{"compound": "MgSnO₃", "space_group": "Pnma", "method": "DFT-PBEsol", "volume [Å^3/atom]": 11.0}
{"compound": "Mg₄Te₃O", "space_group": "P4̄3m", "method": "DFT-PBEsol", "volume [Å^3/atom]": 26.0}
{"compound": "HgHfBr6", "space_group": "R-3", "method": "DFT-r2SCAN", "volume [Å^3/atom]": 30.4}
{"compound": "Ti₃GaAl₂", "space_group": "Cmmm", "method": "r2SCAN+SOC", "volume [Å^3/atom]": 15.8}
{"compound": "Er₂SbSe", "space_group": "R3̄m", "method": "PET-OMat-S (machine-learned potential)", "volume [Å^3/atom]": 26.2}
{"compound": "Rb₂CaMgF₆", "space_group": "Fm3̄m", "method": "DFT-r2SCAN", "volume [Å^3/atom]": 15.2}
{"compound": "hexagonal ZnSe", "method": "SOGGA11", "volume [Å^3/atom]": 24.1, "expt.": "volume 22.39 Å³/atom (diffraction)"}
{"compound": "Y2SiSe", "space_group": "P4/mmm", "method": "DFT-r2SCAN", "volume [Å^3/atom]": 24.5}